Simulation summary

Task: estimate the r2SCAN+D3(BJ)-ATM+SOC result for the HfTi2N2 (100) surface (Immm, No. 71) (4.6 Å slab).
Answer: work function 3.3 eV

Task: estimate the r²SCAN result for a substitutional phosphorus impurity at the selenium site (P_Se) (site 2 of 2) in Ba5SSe4 (Immm, No. 71) (1 out of 20).
Answer: ΔE_sub 3.3 eV

Task: estimate the r2SCAN+SOC result for a neutral vacant niobium site (Va_Nb) (site 1 of 2) in TaNb4C5 (R-3m, No. 166) (calculated in a cell of 40 atoms).
Answer: electronic density of states near the Fermi level (within about 0.4 eV) 0.304 states/eV per atom

Task: estimate the PBEsol result for a neutral ruthenium-on-magnesium antisite defect (Ru_Mg) in MgTaRuCo (F-43m, No. 216) (calculated in a cell of 32 atoms).
Answer: electronic density of states near the Fermi level (within about 0.4 eV) 0.518 states/eV per atom, spin polarization ratio near the Fermi energy 3.55 %, total spin magnetic moment of the cell 2.588 μ_B and max. atomic spin moment ms 0.538 μ_B

Q: What does HSE06 give for an isolated sheet of Pt2SSe3?
A: The calculated largest Eg near the Fermi energy is 2.040 eV and the calculated electronic gap between occupied and empty levels is 2.040 eV.

Task: estimate the rev-vdW-DF2 result for the (010) surface of Pb3Zn2S5 (C2/m) (8.2 Å film) (remark: doubtful: it includes the strain energy of another functional's geometry).
Answer: γ_surf 0.3 J m⁻²

Task: estimate the HISS result for a thin (001)-oriented layer of HfZr2Rh3 (film thickness ~15 Å, plane indexed on the ordered lattice, Ir replacing the outermost Rh atoms) (remark: doubtful).
Answer: work function 4.1 eV

Q: What does r²SCAN give for Hg substituting for Li in LiSbF6 (R-3) (1 in 4)?
A: The c-axis lattice parameter is 14.44 Å, the average nearest-neighbor distance at the 6-coordinate dopant site is 2.503 Å and the ΔV_atom/V_atom is 11.50 %.

Q: What does rVV10 give for TiTe5 (Cmcm)?
A: The formation enthalpy is -0.3 eV atom⁻¹.

Task: estimate the r2SCAN+D3(BJ) result for Mg2CuGaS4 (I-42m, No. 121).
Answer: calculated largest Eg near the Fermi energy 2.139 eV and calculated electronic gap between occupied and empty levels 2.139 eV

Task: estimate the HSE06 result for the HfNb3C2N2 (010) surface (Cm, No. 8) (7.7 Å slab).
Answer: work function 4.0 eV

Q: What does DD-r2SCANH give for Ba5BiSbO2 (Cm, No. 8)?
A: The calculated band gap is 1.7 eV.

Task: estimate the r²SCAN result for the TaV2N (010) surface (C2/m, No. 12) (4.4 Å slab).
Answer: electronic density of states near the Fermi level (within about 0.2 eV) 0.906 states/eV per atom

Q: What does HSE06 give for Hf2Nb2CN2 (Imm2, No. 44)?
A: The electronic density of states near the Fermi level (within about 0.4 eV) is 0.304 states/eV per atom.

Q: What does BEEF-vdW give for Mg8Rh2Au (C2/m) (remark: doubtful: it includes the strain energy of another functional's geometry)?
A: The formation enthalpy is -0.4 eV atom⁻¹.

Task: estimate the HSE06 result for a neutral selenium-on-cadmium antisite defect (Se_Cd) (site 4 of 5) in Mg2Cd5Se2Te5 (Cm, No. 8) (42-atom supercell, elemental reference states) (remark: doubtful: it includes the strain energy of another functional's geometry).
Answer: formation energy E_f 2.6 eV

Task: estimate the HSE06 result for HZO (I41/a, No. 88).
Answer: enthalpy of mixing ΔH_mix from the P42/nmc end members HfO2 and ZrO2 0.764 meV/atom

Q: What does LDA give for a substitutional yttrium impurity at the hafnium site (Y_Hf) in HfCrSi (Pnma, No. 62) (1 out of 8) (remark: doubtful: it includes the strain energy of another functional's geometry)?
A: The ΔE_sub is 1.0 eV.

Task: estimate the revTPSS result for the pyrite-type magnesium ditelluride (110) surface (Pa-3, No. 205) (12.4 Å slab).
Answer: conduction band minimum below the vacuum level 3.8 eV

Q: What does r²SCAN give for HfV6P4 (P-6m2, No. 187) (remark: doubtful: the average over energy may be far from the value at the Fermi level itself, and can even change the other way)?
A: The electronic density of states near the Fermi level (within about 0.4 eV) is 0.787 states/eV per atom.

Task: estimate the r²SCAN result for a neutral silicon interstitial (Si_i) in ZrNbSi2As2 (P4mm, No. 99) (calculated in a cell of 24 atoms).
Answer: largest atomic shift in the host crystal 0.269 Å

Q: What does SOGGA give for Fe3CuSb4Te4 (Pm, No. 6) (remark: not the ground state)?
A: The formation enthalpy is 0.3 eV atom⁻¹.

Task: estimate the r²SCAN result for Li4TaNbV2S8 (Imm2).
Answer: enthalpy of mixing ΔH_mix from the P-6m2 end members Li2NbVS4 and Li2TaVS4 -0.754 meV/atom

Q: What does SevenNet-0 (machine-learned potential) give for Ba2CaZn11 (Immm, No. 71)?
A: The highest Γ-point phonon frequency of the simulation cell is 153.3 cm^-1.

Q: What does r²SCAN give for HgZnS2 (Pmc21)?
A: The calculated band gap is 1.0 eV.

Task: estimate the GAM result for Ge4SSe3 (P21, No. 4).
Answer: calculated largest Eg near the Fermi energy 1.080 eV and calculated electronic gap between occupied and empty levels 1.080 eV
Experimentally, GeS0.25Se0.75 (alloy, Pnma) has a band gap of 1.27 eV (nanostructure, diffuse reflectance).

Q: What does PBEsol give for Ca substituting for Mg (site 2 of 2) in Mg3Zn4O7 (Imm2) (1 in 6)?
A: The ΔE_sub is -0.2 eV.

Q: What does LDA give for the BaZn2AlGe (100) surface (I4mm, No. 107) (8.9 Å slab)?
A: The work function is 3.0 eV.

Task: estimate the PBEsol result for a substitutional silver impurity at the platinum site (Ag_Pt) in Fe2Pt (Fd-3m, No. 227) (1 out of 8).
Answer: electronic density of states near the Fermi level (within about 0.4 eV) 0.883 states/eV per atom, spin polarization ratio near the Fermi energy -7.22 %, total spin magnetic moment of the cell 39.14 μ_B and max. atomic spin moment ms 2.255 μ_B

Q: What does PBEsol give for the HfZr2Co3 (10-10) surface (P-3m1, No. 164) (7.7 Å slab)?
A: The work function is 3.8 eV.

Q: What does PBEsol give for the CaZrP (100) surface (P4/nmm, No. 129) (14.4 Å slab)?
A: The calculated band gap is 0.0 eV.

Q: What does PBEsol give for Ta2Co6B (Fm-3m, No. 225)?
A: The formation enthalpy is -0.4 eV atom⁻¹.